Calculated properties

PET-OMat-S (machine-learned potential) run on UPtIn (P-62m, No. 189) (remark: doubtful: it relaxed to a cell whose proportions differ from the given one's by over 8%) finished: volume = 22 Å³/atom
HSE06 run on BaCaSnAsP (Cmc21, No. 36) finished: volume = 30 Å³/atom
PBEsol run on Sc2ZrAl5 (I4/mmm, No. 139) finished: volume = 18 Å³/atom
r2SCAN run on ordered Rb2K0.5Na0.5As (P-6m2, No. 187) finished: volume = 38 Å³/atom
PBEsol run on BaZnIn4 (Cmcm) finished: volume = 26 Å³/atom
r2SCAN run on YAuCuIn (F-43m, No. 216) finished: volume = 20 Å³/atom
PET-OMAD-S (machine-learned potential) run on HfZr3Pt4Ga2Bi2 (C2) finished: volume = 21 Å³/atom
PBEsol run on SrIr2Si2 (P4/nmm) finished: volume = 17 Å³/atom
r2SCAN run on Gd2Te3 (Pnma) finished: volume = 31 Å³/atom
PBEsol run on Sr2CuPd (Cm, No. 8) finished: volume = 31 Å³/atom
PBEsol run on AgAlSe2 (Fdd2) finished: volume = 24 Å³/atom; vs measured: AgAlSe2 (I-42d): volume = 23.83 Å³/atom (diffraction)
r2SCAN run on Zn8S3O2SeTe2 (Pmm2, No. 25) finished: volume = 20 Å³/atom
CHGNet 0.3.0 (machine-learned potential) run on BaFeNiP2O8 (R3, No. 146) finished: volume = 13 Å³/atom
r2SCAN run on WCoRh (Imm2) finished: volume = 13 Å³/atom
MACE-MPA-0 (machine-learned potential) run on ordered K2AgAuSe1.5S0.5 (Imm2, No. 44) finished: volume = 28 Å³/atom
r2SCAN run on CrRu3 (Pmmn) finished: volume = 13 Å³/atom
PET-OMat-S (machine-learned potential) run on ordered ZnSn0.25Ge0.25Si0.5As2 (P1, No. 1) finished: volume = 24 Å³/atom
HSE06 run on MgBeSi2P4 (I-4) finished: volume = 19 Å³/atom
SevenNet-0 (machine-learned potential) run on Sc3Hf5N8 (R-3m, No. 166) finished: volume = 12 Å³/atom
r2SCAN run on LaCo2SiN (Cmcm, No. 63) finished: volume = 14 Å³/atom
PBEsol run on Pd2P (Cmc21, No. 36) finished: volume = 14 Å³/atom
PBEsol run on ordered In0.5Ga1.5Al2N3P (Cm, No. 8) finished: volume = 13 Å³/atom
PBEsol run on La3In2 (Immm, No. 71) finished: volume = 30 Å³/atom
PBEsol run on HfIr2Ga (Fmmm, No. 69) finished: volume = 15 Å³/atom
PBEsol run on KRb2Pb2Cl8 (P-1, No. 2) finished: volume = 41 Å³/atom
PBEsol run on La2Ni3 (Cmce) finished: volume = 18 Å³/atom; vs measured: volume = 19.68 Å³/atom (diffraction)
PBEsol run on LiRuO3 (P21/m, No. 11) finished: volume = 12 Å³/atom
vdW-DF-C09 run on CuAl2PSe2 (F222, No. 22) finished: volume = 22 Å³/atom
LDA run on CrNi2 (I4/mmm, No. 139) finished: volume = 10 Å³/atom
optB88-vdW run on sphalerite (zinc sulfide) finished: volume = 20 Å³/atom; vs measured: volume = 19.78 Å³/atom (diffraction)
LDA run on Cs2ClF (P4/mmm, No. 123) finished: volume = 33 Å³/atom
PBEsol run on V3SeS3 (Cm, No. 8) finished: volume = 15 Å³/atom